How well do first-principles methods describe vacancy-ordered double perovskite Cs2PdBr6?

Highest zone-center phonon (calculated without LO-TO splitting)
- experiment: 255 cm⁻¹ (powder, far-infrared ATR peak)
- calculated, PET-OMAD-S (machine-learned potential): 256.6 cm⁻¹
- calculated, DFT (PBEsol): 255.5 cm⁻¹
- calculated, PET-MAD-S 1.6+D3(BJ) (machine-learned potential): 252.2 cm⁻¹
- calculated, r2SCAN meta-GGA: 244.9 cm⁻¹

Band gap
- experiment: 1.6 eV
- experiment: 1.58 eV (single crystal, diffuse reflectance)
- calculated, vdW-DF-cx: 0.55 eV
- calculated, an optimally tuned hybrid with spin-orbit coupling: 2.25 eV
- calculated, DFT (PBE): 0.67 eV
- calculated, HSE06 hybrid DFT: 1.50 eV
- calculated, r2SCAN meta-GGA: 0.88 eV
- calculated, DFT (PBEsol): 0.61 eV
- calculated, GW (G₀W₀@PBE): 2.35 eV
- calculated, rev-vdW-DF2: 0.49 eV
- calculated, DFT-LDA: 0.37 eV
- calculated, HSEsol: 1.54 eV
- calculated, r2SCAN+rVV10: 0.75 eV
- calculated, DD-r2SCANH with spin-orbit coupling: 2.41 eV
- calculated, DD-RSH-CAM: 2.79 eV
- calculated, WC: 0.63 eV

Lattice constant a
- experiment: 10.64 Å (K2PtCl6 type)
- calculated, DFT (PBEsol): 10.57 Å